DFT results

HISS gives rhombohedral IrCo2AgAl4 (space group R-3m) (cell parameters taken from IrCo2NiAl4) a density of states within about 0.2 eV of the Fermi energy of 0.463 states/eV per atom.

r²SCAN gives NbCr3Al2C2 (space group P3m1) (-2% biaxial strain in the (0001) plane) a lattice parameter along the a axis of 2.846 Å, a c-axis length of 13.14 Å, a volumetric mass density of 5.886 g cm⁻³, an avg. NN distance r_NN of 2.147 Å, a smallest first-neighbour distance of carbon of 1.928 Å and a maximum first-shell bond length around carbon of 2.172 Å.

r²SCAN predicts that Fe2Mn3Pd4 (space group C2/m) (remark: not the ground state) has a density of states within about 0.2 eV of the Fermi energy of 0.508 states/eV per atom, a DOS spin polarization near E_F of -43.80 % and a highest spin moment of any atom of 4.160 Bohr magnetons.

In experiments on unstrained SiC (alpha, wurtzite, P63mc), the hole mass is 1 m_e (300 K). LDA predicts that 15R-SiC (space group R3m) (-1.6% uniaxial deformation along [1-100]) has a hole effective mass (harmonic mean over directions) of 0.724 m0.

As measured, SiO2 (P3121) at ambient pressure has a volume of 12.56 Å³/atom (diffraction). PBEsol predicts that orthorhombic SiO2 (space group Ama2) (under 12 GPa) has a volume per atom of 12 Å³ per atom.

r²SCAN+rVV10 gives Pt4S3SeTe4 (space group P3m1) (remark: doubtful) a density of states within about 0.4 eV of the Fermi energy of 0.499 states/eV per atom.

PET-OMat-S (machine-learned potential) gives hexagonal RbLiCrO4 (space group P6_3) an incompressibility of 27 GPa.

PET-OMAD-S (machine-learned potential) gives rhombohedral Hf3Si4C2Ge5 (space group R3m) a ΔH_f of 0.2 eV atom⁻¹.